Calculated properties

CsLuZnSe3 in Cmcm by DFT-HSE06 => calculated smallest direct gap 3.17 eV
BaCd$_{2}$As$_{2}$ in #139 by DFT-r2SCAN => calculated smallest direct gap 0.60 eV; vs experimental value: BaCd2As2 (P-3m1): band gap = 0.73 eV (powder, photoluminescence)
LiFeSi$_{2}$O$_{6}$ in #4 by r2SCAN+U => calculated smallest direct gap 1.62 eV
TlAuS$_{2}$ in #14 by r2SCAN+rVV10 => calculated smallest direct gap 0.73 eV
Rb$_{2}$MgHfS$_{4}$ in #5 by HSEsol => calculated smallest direct gap 4.06 eV, density ρ 3.34 g cm⁻³, energy relative to the most stable decomposition products 109 meV atom⁻¹
NaSr2GdTe4 in I4/mmm by DFT-r2SCAN => calculated smallest direct gap 1.70 eV
LiTlPo in #186 by DFT-HSE06 => calculated smallest direct gap 0.82 eV
Cs$_{3}$LaCl$_{6}$ in #225 by DFT-HSE06 => calculated smallest direct gap 6.00 eV
BaAl$_{2}$SiS$_{6}$ in #9 by DFT-HSE06 => calculated smallest direct gap 4.28 eV
NaLi$_{3}$(SO$_{4}$)$_{2}$ in #1 by DFT-HSE06 => calculated smallest direct gap 7.23 eV, density ρ 2.25 g cm⁻³, energy relative to the most stable decomposition products 24 meV atom⁻¹
silver selenide in #84 by DFT-HSE06 => calculated smallest direct gap 2.14 eV; vs experimental value: Ag2Se (P212121): band gap = 0.15 eV
Y$_{2}$CdO$_{2}$Cl$_{4}$ in #11 by DFT-HSE06 => calculated smallest direct gap 5.38 eV